Calculated properties

Within PET-OMAD-S (machine-learned potential), TiMo2 (No. 139) is found to have a bulk modulus K of 191 GPa.
Within PET-OMat-S (machine-learned potential), NbGe3 (No. 223) is found to have a bulk modulus K of 113 GPa.
Pb2SnS3 (P-3m1) was studied in r2SCAN, where its bulk modulus K equals 58 GPa.
Within PET-OMat-S (machine-learned potential), W6C5 (No. 12) is found to have a bulk modulus K of 349 GPa.
Within Stillinger-Weber (force field), Cd7S5Se2 (No. 160) is found to have a bulk modulus K of 59 GPa.
Within r2SCAN, Pb2GaNbO6 (No. 38) is found to have a bulk modulus K of 122 GPa.
CoPt3GeSi3 (No. 6) was studied in PET-OMat-S (machine-learned potential), where its bulk modulus K equals 172 GPa.
Within PET-OMat-S (machine-learned potential), YSc2In2N5 (No. 160) is found to have a bulk modulus K of 170 GPa.
TlAlSb2 (No. 115) was studied in PBEsol, where its bulk modulus K equals 44 GPa.
Within MACE-MPA-0 (machine-learned potential), Ni2Pt3PdSi3 (No. 38) is found to have a bulk modulus K of 159 GPa.
Within PBEsol, In2NP (No. 115) is found to have a bulk modulus K of 91 GPa.
ScGa2Y3N6 (No. 12) was studied in SevenNet-0 (machine-learned potential), where its bulk modulus K equals 171 GPa.
Within MACE-MPA-0 (machine-learned potential), InB2N2P (No. 156) (remark: doubtful: it relaxed to a cell whose proportions differ from the given one's by over 8%) is found to have a bulk modulus K of 184 GPa.
niobium(IV) carbide (No. 225) (fixed HfC cell) was studied in LDA (remark: doubtful), where its bulk modulus K equals 214 GPa. When unstrained NbC (NaCl type, Fm-3m) is measured, the bulk modulus is 311 GPa.
Within PET-OMat-S (machine-learned potential), HfMnSi2 (Pmn21) is found to have a bulk modulus K of 148 GPa.
Within PBE, Pd (Fm-3m) is found to have a bulk modulus K of 169 GPa. Experiment gives it a bulk modulus of 190 GPa (298 K).
Within MEAM (force field), CoCu (No. 8) is found to have a bulk modulus K of 174 GPa.
Within SevenNet-0 (machine-learned potential), Ba6ZrSnO2 (P4/mmm) is found to have a bulk modulus K of 40 GPa.
Within PET-OMAD-S+D3(BJ) (machine-learned potential), ordered In0.5Ga0.5S (No. 164) is found to have a bulk modulus K of 39 GPa.
ordered Ga0.5Al0.5As (No. 115) was studied in PBEsol, where its bulk modulus K equals 71 GPa.
GeHf5N8 (No. 216) was studied in MACE-MPA-0 (machine-learned potential), where its bulk modulus K equals 205 GPa.
ordered InP0.5As0.5 (No. 115) was studied in PBE, where its bulk modulus K equals 53 GPa.
Sc2In3AlN6 (No. 8) was studied in MACE-MPA-0 (machine-learned potential), where its bulk modulus K equals 163 GPa.
Within SevenNet-l3i5+D3(BJ) (machine-learned potential), CdZnSe2 (R3m) is found to have a bulk modulus K of 54 GPa.
Within GFN1-xTB (tight binding), SiC (C2/m) is found to have a bulk modulus K of 196 GPa. When SiC (cubic, F-43m) is measured, the bulk modulus is 225 GPa.
gamma-elemental iron was studied in PET-OMat-S (machine-learned potential) (remark: not the ground state), where its bulk modulus K equals 106 GPa. Experimentally, it has a bulk modulus of 127 GPa (fcc, zero-pressure value from linear pressure fit, synchrotron X-ray diffraction).
Na2ZnHfO4 (No. 12) was studied in SevenNet-l3i5+D3(BJ) (machine-learned potential), where its bulk modulus K equals 112 GPa.
B2 NiAl (Pm-3m) was studied in LDA, where its bulk modulus K equals 182 GPa. Experimentally, it has a bulk modulus of 158 GPa.
Within PET-OMAD-S (machine-learned potential), dicopper tin trisulfide (No. 8) (ordered variant in Cm) is found to have a bulk modulus K of 71 GPa.
MgPd6Au (No. 123) was studied in PET-OMAD-S (machine-learned potential), where its bulk modulus K equals 165 GPa.
CaF2-type PtGa2 was studied in PBE, where its bulk modulus K equals 112 GPa.
half-Heusler LuAuSn was studied in r2SCAN, where its bulk modulus K equals 95 GPa.